Calculated properties

Crystal; Space group; Case; Functional; Remark; Result; experiment
tetragonal PtNiSi2; P4mm, No. 99; -; RPA@r2SCAN; -; formation energy -0.4 eV per atom; -
orthorhombic ordered Mg0.2Hg0.8S0.2Te0.8; Imm2, No. 44; -; DFT-HSE06; -; theoretical band gap 0.3 eV; -
BaTiF6; R-3m; +1.2% uniaxial strain along [11-20]; DFT-r2SCAN; without LO-TO splitting; highest zone-center phonon frequency 616 cm⁻¹; -
Al6P5As; C222; +2.4% uniaxial strain along [010]; BEEF-vdW; -; theoretical band gap 1.7 eV; -
monoclinic AlB2N3; Cm, No. 8; (001)-plane biaxial strain: +1%; r2SCAN+rVV10; -; theoretical smallest direct gap 3.832 eV; -
monoclinic ordered GaP0.5Sb0.5; C2/m, No. 12; -; HSE12s; -; theoretical band gap 0.0 eV; -
Ruddlesden-Popper Sr2TiO4; -; strained +3.6% in shear between [110] and [001]; r2SCAN+D3(BJ)-ATM; -; static dielectric constant 53; unstrained Sr2TiO4 (I4/mmm): static permittivity = 37 (ceramic, microwave frequency)
Pb2TeCl2; R-3m; -; DD-RSH-CAM; -; theoretical band gap 2.7 eV; -
triclinic Tl2SiSe3; P-1, No. 2; -2.4% biaxial strain in (001), no Poisson relaxation; DFT-PBEsol; without LO-TO splitting; highest zone-center phonon frequency 448 cm⁻¹; -
rhombohedral Sc3C2; R-3m, No. 166; lattice fixed to that of Sc3N2; DFT-HSE06; -; lowest optical phonon at the zone centre (negative if imaginary) 149.5 cm⁻¹; -
Al2Zr2Zn; I4/mmm; -; DFT-PBEsol; -; lowest optical phonon at the zone centre (negative if imaginary) 112.6 cm⁻¹; -
tetragonal CdGa2S4; I-4, No. 82; lattice fixed to that of ZnGa2S4; DFT-HSE06; -; theoretical smallest direct gap 3.494 eV; unstrained CdGa2S4 (I-4): smallest direct gap = 3.44 eV (optical absorption)
CdTe; -; uniaxial strain ∥ [111]: +0.5%; rMS-RPBEl; -; volume 36 Å³ per atom; unstrained CdTe (F-43m): volume = 34.01 Å³/atom (diffraction)
Au2Al2Se3S; Pm; -; HSE06+BSE; -; "binding energy of the lowest direct exciton 0.352 eV; energy of the lowest bright exciton 2.427 eV"; -
orthorhombic Zr2ZnIn; Pmmm, No. 47; -; PET-OMAD-S (machine-learned potential); -; formation energy -0.3 eV per atom; -
SrSn5Te6; C2/m; -; DFT-r2SCAN; -; volume 33 Å³ per atom; -
orthorhombic TaNb5; Cmmm, No. 65; -; MACE-MPA-0 (machine-learned potential); -; volume 18 Å³ per atom; -
tetragonal Cu5NiCo2; I4/mmm, No. 139; -; DFT (LDA); -; "density of states within about 0.4 eV of the Fermi level 1.278 states/eV per atom; spin polarisation near the Fermi level -68.82 %; largest spin moment on one atom 1.341 μB"; -
CdAlPSe; R3m; -; DFT-r2SCAN; -; mean electron effective mass 0.15 electron masses; -
WNi3In2; P4/mmm; -; HSEsol; -; volume 14 Å³ per atom; -
trigonal ZrSn2S4Se2; P3m1, No. 156; uniaxial strain ∥ [11-20]: -1.5%; MACE-MPA-0+D3(BJ) (machine-learned potential); without LO-TO splitting; highest zone-center phonon frequency 341 cm⁻¹; -
tetragonal MgAg2SiS4; P-42m, No. 111; -; DFT-r2SCAN; -; hole mass (harmonic mean over directions) 1.130 m_e; -
rhombohedral LaPdCuZn; R3m, No. 160; -; MS1; -; volume 20 Å³ per atom; -
cubic Ca3GeO5; P-43m, No. 215; -; DFT-r2SCAN; -; lowest optical phonon at the zone centre (negative if imaginary) 152.4 cm⁻¹; -
hexagonal ordered Mg0.75Cd0.25O; P-6m2, No. 187; lattice fixed to that of Mg3ZnO4; revPBE0; -; theoretical band gap 4.1 eV; -
tetragonal LuTi2Mn3; P4/mmm, No. 123; -; DFT-PBEsol; -; volume 14 Å³ per atom; -
orthorhombic Ba6NaCd2In3; Immm, No. 71; -; HISS; doubtful: it includes the strain energy of another functional's geometry; energy of mixing from Ba2CdIn and Ba2NaIn in the Fm-3m structure -6.176 meV/atom; -
rhombohedral MgHfO3; R3c, No. 161; -; DFT-PBEsol; -; "lowest optical phonon at the zone centre (negative if imaginary) 155.4 cm⁻¹; mean lattice thermal conductivity at 300 K 11.08 W/(m K); lattice thermal conductivity across the c axis at 300 K 10.48 W/(m K); mean lattice thermal conductivity at 300 K with a single isotope of each element 11.16 W/(m K)"; -
rhombohedral Al2GaB6; R-3m, No. 166; -; r2SCAN+rVV10; -; density of states within about 0.2 eV of the Fermi level 0.118 states/eV per atom; -
β-cristobalite AlPO4; -; -; r2SCAN+D3(BJ)-ATM; -; formation energy -2.8 eV per atom; AlPO4 (berlinite, P3121): formation enthalpy = -1733.9 kJ/mol, or -2.9951 eV/atom (single crystal, 298 K)
MgHg2Be3S6; Cm; -; DFT-r2SCAN; -; formation energy -0.9 eV per atom; -
rhombohedral Ca2LaNbO6; R3, No. 146; at p = 8 GPa; RS-DDH; -; theoretical smallest direct gap 6.149 eV; -